{"formula": "Zn3CuSc3Si2", "sg": "P-62m, #189", "xc": "BEEF-vdW", "V/N [Å³/atom]": 17}
{"formula": "AuNiTe", "sg": "P4/nmm, #129", "xc": "HSE", "DOS near EF (about ±0.2 eV) [states/eV per atom]": 0.334}
{"formula": "Rb2Sb2SSe3", "sg": "P1, #1", "xc": "LDA", "hole effective mass (harmonic mean over directions) [m_0]": 1.386}
{"formula": "Y2PBi", "sg": "P4/nmm, #129", "xc": "HSE", "V/N [Å³/atom]": 30}
{"formula": "Ga4ZnP4S", "sg": "R3m, #160", "case": "(11-20) biaxial strain, ε = +1%", "xc": "HSE", "theoretical smallest direct gap [eV]": 2.377}
{"formula": "Sn7Pd5", "sg": "I4mm, #107", "case": "uniaxially strained by -3% along [100]", "xc": "GGA-PBEsol", "wavenumber of the lowest-lying optical phonon at the Brillouin zone centre (negative if imaginary) [cm⁻¹]": 54.98}
{"formula": "Pt2NbTaS6Se2", "sg": "Cm, #8", "case": "(001) biaxial strain, ε = -1.5%", "xc": "rMS-RPBEl", "DOS near EF (about ±0.4 eV) [states/eV per atom]": 0.380}
{"formula": "LiInTe2", "sg": "P-3m1", "xc": "LDA", "bulk modulus K [GPa]": 39}
{"formula": "YRhAuIn", "sg": "Pmmm", "xc": "MACE-MPA-0 (machine-learned potential)", "remark": "doubtful: it relaxed to a cell whose proportions differ from the given one's by over 8%", "wavenumber of the lowest-lying optical phonon at the Brillouin zone centre (negative if imaginary) [cm⁻¹]": 48.37}
{"formula": "Ti2Ir3Al", "sg": "P4/mmm", "xc": "BLYP", "DOS near EF (about ±0.2 eV) [states/eV per atom]": 0.618}
{"formula": "Au2ScMg", "sg": "P63/mmc, #194", "xc": "HSE", "remark": "doubtful: it includes the strain energy of another functional's geometry", "formation energy per atom [eV/atom]": -0.7}
{"formula": "ordered Mg0.5Cd0.5Te", "sg": "Pmc21, #26", "xc": "LDA", "theoretical energy band gap [eV]": 1.6}
{"formula": "TaAg3Se4", "sg": "P-43m, #215", "xc": "TASK", "hole effective mass (harmonic mean over directions) [m_0]": 0.723}
{"formula": "Y6SnSiC2", "sg": "Fm-3m", "xc": "r²SCAN", "wavenumber of the lowest-lying optical phonon at the Brillouin zone centre (negative if imaginary) [cm⁻¹]": 43.96}
{"formula": "indium nitride", "sg": "P-6m2, #187", "xc": "r²SCAN+rVV10", "V/N [Å³/atom]": 13, "lab value": "InN (P63mc): volume = 15.39 Å³/atom (diffraction)"}
{"formula": "PtTa2", "sg": "I4/mmm, #139", "xc": "N12", "elastic tensor component C44 [GPa]": 94.88}
{"formula": "CdNa2GeS4", "sg": "I-42m, #121", "xc": "r²SCAN", "formation energy per atom [eV/atom]": -0.9}
{"formula": "In4AlAs4Sb", "sg": "R3m", "xc": "r²SCAN", "remark": "without LO-TO splitting", "top zone-centre optical mode [cm⁻¹]": 356}
{"formula": "Al2NiMo", "sg": "Fm-3m, #225", "xc": "LDA", "bulk modulus K [GPa]": 183}
{"formula": "Rb2Sb2STe3", "sg": "P1, #1", "xc": "GGA-PBEsol", "elastic-constant Debye temperature TD [K]": 108.0}
{"formula": "ZnAgMg6", "sg": "I4/mmm, #139", "xc": "PET-OMat-S (machine-learned potential)", "V/N [Å³/atom]": 21}
{"formula": "AGGS", "sg": "I-4, #82", "xc": "HSE", "theoretical energy band gap [eV]": 3.1, "lab value": "AgGaGeS4 (Fdd2): band gap = 2.95 eV"}
{"formula": "TaNb3", "sg": "P4/nmm", "xc": "LDA", "V/N [Å³/atom]": 17}
{"formula": "HgIn2Se2", "sg": "R-3m", "xc": "GGA-PBEsol", "remark": "doubtful: it relaxed to a cell whose proportions differ from the given one's by over 8%; without LO-TO splitting", "top zone-centre optical mode [cm⁻¹]": 223}
{"formula": "SnAu2MgTe4", "sg": "I-4, #82", "xc": "HSE", "formation energy per atom [eV/atom]": -0.4}
{"formula": "L10 PtNi", "xc": "HSE", "remark": "without LO-TO splitting", "top zone-centre optical mode [cm⁻¹]": 224}
{"formula": "ZnPt2Rh", "sg": "Cmmm, #65", "case": "(001) biaxial strain, ε = -1.5%", "xc": "OFR2", "V/N [Å³/atom]": 14}
{"formula": "cubic perovskite calcium ferrate(IV)", "sg": "Pm-3m, #221", "xc": "r²SCAN", "DOS near EF (about ±0.2 eV) [states/eV per atom]": 0.180, "spin polarization P close to the Fermi level [%]": -15.69, "largest on-site spin moment [Bohr magnetons]": 3.076, "lab value": "CaFeO3 (Pnma): ordered moment = 3.5 μB (for Fe, the larger of two Fe moments, in a spiral model, at 15 K, by neutron diffraction, on a powder)"}
{"formula": "IrTi3Nb2", "sg": "R-3m, #166", "xc": "HISS", "DOS near EF (about ±0.2 eV) [states/eV per atom]": 0.582}
{"formula": "zinc tungstate", "sg": "I41/a, #88", "xc": "GGA-PBEsol", "remark": "without LO-TO splitting", "top zone-centre optical mode [cm⁻¹]": 872, "lab value": "ZnWO4 (wolframite, P2/c): highest zone-centre phonon = 906.9 cm⁻¹ (298 K, highest Raman-active mode, Ag; infrared modes not listed, Raman spectroscopy)"}
{"formula": "SnPtS3Se", "sg": "Cm", "xc": "r²SCAN+rVV10", "formation energy per atom [eV/atom]": -0.5}
{"formula": "ordered Mg0.2Zn0.8O", "sg": "C2/m, #12", "xc": "HSE", "cell length a [Å]": 9.989, "unit-cell edge length b [Å]": 3.015, "lattice parameter c [Å]": 7.378, "mass density [g/cm³]": 6.283, "avg. NN distance rNN [Å]": 2.119, "conventional unit cell angle β [degrees]": 119.5}